DFT results

| Formula | Symmetry | Functional | Result | observed |
|---|---|---|---|---|
| ordered Mg$_{0.8}$Cd$_{0.2}$Te | I-4, No. 82 | HSE06 | calculated least direct gap 2.95 eV | - |
| Ca$_{3}$Al$_{2}$P$_{4}$ | C2/c, No. 15 | HSE06 | calculated least direct gap 1.90 eV | - |
| wurtzite-derived zinc titanium nitride | - | r²SCANh | calculated least direct gap 3.83 eV; density 4.92 g/cm³; energy above competing phases -70 meV/atom | - |
| Ba$_{3}$P$_{6}$O$_{6}$N$_{8}$ | P-3, No. 147 | HSE06 | calculated least direct gap 6.11 eV; density 4.42 g/cm³; energy above competing phases -57 meV/atom | - |
| yttrium oxyorthogermanate | C2/c, No. 15 | HSE06 | calculated least direct gap 5.87 eV; calculated band gap with spin-orbit coupling 5.86 eV | - |
| In$_{2}$SnO$_{4}$ | Ama2, No. 40 | r2SCAN | calculated least direct gap 2.34 eV | - |
| barium copper tin selenide | Ama2, No. 40 | HSE06 | calculated least direct gap 1.54 eV; calculated band gap with spin-orbit coupling 1.47 eV | band gap = 1.72 eV (orthorhombic), band gap = 1.8 eV |
| AlSb(BO$_{3}$)$_{2}$ | R-3, No. 148 | HSE06 | calculated least direct gap 5.02 eV; calculated band gap with spin-orbit coupling 4.65 eV | - |
| AgTaWO$_{6}$ | R3, No. 146 | HSE06 | calculated least direct gap 3.01 eV | - |
| LiHgVO4 | P-421m | HSE06 | calculated least direct gap 4.02 eV | - |
| LiHgBr$_{3}$ | Pnma, No. 62 | HSE06 | calculated least direct gap 3.12 eV | - |
| LiCaSb | Pnma | HSE06 | calculated least direct gap 1.22 eV | - |
| LiBeN | P2$_{1}$/c, No. 14 | r2SCAN | calculated least direct gap 3.48 eV | - |
| Sr$_{3}$Ga$_{3}$Ge$_{2}$TaO$_{14}$ | P321, No. 150 | HSE06 | calculated least direct gap 5.41 eV | - |
| BaSrLuBiO$_{6}$ | Pc, No. 7 | HSE06 | calculated least direct gap 3.84 eV; density 7.83 g/cm³; energy above competing phases 11 meV/atom | - |
| stolzite (lead tungsten oxide) | - | r²SCANh | calculated least direct gap 4.51 eV; density 8.40 g/cm³; energy above competing phases -65 meV/atom | optical gap = 4.3 eV (exciton peak from polarized reflectivity), density = 8.411 g/cm³ (stolzite (scheelite type), 298 K, X-ray density, X-ray diffraction) |